Computed values

At the r2SCAN level, Li₃SeS₂ [P4/mmm, no. 123] shows a mean density of states in a window of roughly ±0.2 eV centred on EF of 0.286 states/eV per atom.
According to r2SCAN, CoPdGe [P4/nmm, no. 129] has a mean density of states in a window of roughly ±0.2 eV centred on EF of 0.593 states/eV per atom, a spin polarisation near the Fermi level of -78.62 % and a largest atomic spin magnetic moment of 1.046 μ_B.
At the WC level, a sheet of Sc2BiSbSe4Te2 (remark: doubtful) shows an ionization potential of 4.40 eV.
According to PBE+U, Ca4Co6O13 [Fmm2] has a ΔHf of -1.94 eV per atom.
At the PBE level, PtPbCSn [P3m1, no. 156] shows an average volume per atom of 21.8 Å³ per atom.
According to PBEsol, IrNi3Ge2Si2 [Pm] (+2% biaxial strain in the (001) plane) has a unit-cell edge length a of 5.408 Å, a cell parameter along the b axis of 3.460 Å, a unit-cell edge length c of 5.705 Å, a volumetric mass density of 8.863 g/cc, a mean nearest-neighbor separation of 2.339 Å and a minimum distance from Ge to its nearest neighbors of 2.374 Å.
When LaAlO3 (Pm-3m) is measured, the volume is 11.11 Å³/atom (diffraction). At the SCAN level, cubic LaAlO3 [Pm-3m] shows an average volume per atom of 10.9 Å³ per atom.
At the SevenNet-l3i5 (machine-learned potential) level, ordered Hf₀.₅Zr₀.₅SiO₄ [P422, no. 89] shows a ΔHf of -3.00 eV per atom.
At the HSEsol level, VNbS4 [P-6m2] (remark: doubtful) shows a magnetic moment of 0.33 μB/atom.
According to PET-OMAD-S (machine-learned potential), Na2CO3 [P63/mmc] (+4.5% biaxial strain in the (0001) plane, other dimensions held) has an E_strain of 20.58 meV per atom and an average of the two in-plane principal stresses (tension taken as positive) of 5.272 GPa.
According to r2SCAN, Ru5Pt3 [P-6m2] (-1% biaxial strain in the (0001) plane) has a mean density of states in a window of roughly ±0.2 eV centred on EF of 1.045 states/eV per atom, an E_strain of 5.143 meV per atom and an average of the two in-plane principal stresses (tension taken as positive) of -6.119 GPa.
According to GFN1-xTB (tight binding), ordered TiSe₀.₅S₀.₅ [Pmm2, no. 25] has an average volume per atom of 17.2 Å³ per atom.